NaLiCoS2 (Cm) by HSE06 -> mean atomic volume 18.2 Å³/atom
Ti₅Ir₄Al (#123) by LDA -> mean atomic volume 14.5 Å³/atom
ZnPt₄Ni₂Pd₂ (#44) by HSE06 -> mean atomic volume 14.3 Å³/atom
ordered Mg₀.₅Zn₀.₅SnSb₂ (#82) by PET-OMAD-S (machine-learned potential) -> mean atomic volume 32.6 Å³/atom
ordered Hf₀.₅Ti₀.₅NiCuIn (#115), P-4m2 order with 33% unlike pairs by r2SCAN -> mean atomic volume 15.6 Å³/atom
WGe₂ (tungsten digermanide) (#62) by PBEsol -> mean atomic volume 15.6 Å³/atom
hafnon (hafnium(IV) silicate), +0.5% biaxial strain in the (001) plane by r2SCAN -> mean atomic volume 10.8 Å³/atom [observed: unstrained HfSiO4 (I41/amd): volume 10.73 Å³/atom (diffraction)]
Na2FeRuS6 (R-3) by PBEsol -> mean atomic volume 17.0 Å³/atom
Cd₂Sn₂SiO₈ (#12), at 2.5 GPa by MACE-MPA-0 (machine-learned potential) -> mean atomic volume 13.0 Å³/atom
Ta₇Mo (#139), +0.5% biaxial strain in the (001) plane by TM -> mean atomic volume 17.6 Å³/atom
Ta5Nb (P-3m1) by BEEF-vdW -> mean atomic volume 18.3 Å³/atom
RuCo₃NiAg₃ (#1), P1 order with 53% unlike pairs by r2SCAN (remark: doubtful) -> mean atomic volume 13.8 Å³/atom
Mg₃S₂Se (#186), at 2 GPa by r2SCAN -> mean atomic volume 23.0 Å³/atom
Hf₄Cr₂IrRh (#123) by SevenNet-l3i5 (machine-learned potential) -> mean atomic volume 17.1 Å³/atom
CH₃BrClF (#62) by r2SCAN+D3(BJ) -> mean atomic volume 14.2 Å³/atom
K3AlF6 (Fm-3m) by HSE06 -> mean atomic volume 16.0 Å³/atom
La₂InO₂ (#139), +0.8% biaxial strain in the (001) plane by r2SCAN+SOC -> mean atomic volume 24.5 Å³/atom
Ba₂AuO₂I (#166) by r2SCAN -> mean atomic volume 28.8 Å³/atom
Rh₄Ni₃PtGe₄ (#215), at 6 GPa by r2SCAN -> mean atomic volume 14.3 Å³/atom
ordered In₀.₆₂₅Al₀.₃₇₅As₀.₅Sb₀.₅ (#160) by LDA -> mean atomic volume 28.6 Å³/atom
Ti₃TaZn₂C₂ (#156) by GAM -> mean atomic volume 14.0 Å³/atom
C₂H₄Sb₄ (#9), at 1.5 GPa by PET-MAD-S 1.6+D3(BJ) (machine-learned potential) -> mean atomic volume 16.8 Å³/atom
KSmO₂ (#166), +2.25% uniaxial strain along [11-20] by PBEsol -> mean atomic volume 16.7 Å³/atom
ordered Ag₂Al₀.₅Ga₀.₅BS₄ (#5) by r2SCAN -> mean atomic volume 18.7 Å³/atom
Ta2W3Ge (Cmmm) by BEEF-vdW -> mean atomic volume 16.6 Å³/atom
RbCdSbCl₆ (#149), +2.4% biaxial strain in the (0001) plane by MACE-MPA-0 (machine-learned potential) -> mean atomic volume 35.2 Å³/atom
Ba₂HfNbO₆ (#225) by PBEsol -> mean atomic volume 13.9 Å³/atom
C₁₈H₄Cl₄As₄S₄ (#2), +3% uniaxial strain along [001] by r2SCAN+D3(BJ) -> mean atomic volume 16.0 Å³/atom
CuIn2Bi (R3m), -1.2% biaxial strain in the (0001) plane by r2SCAN -> mean atomic volume 24.5 Å³/atom
Rh2CuAl3 (P4/mmm) by SevenNet-l3i5 (machine-learned potential) -> mean atomic volume 13.5 Å³/atom
ordered InAs₀.₅P₀.₅ (#129) by PET-OMAD-S (machine-learned potential) -> mean atomic volume 21.5 Å³/atom
Mn₂CoCd (#216) by SevenNet-0 (machine-learned potential) (remark: not the ground state) -> mean atomic volume 14.9 Å³/atom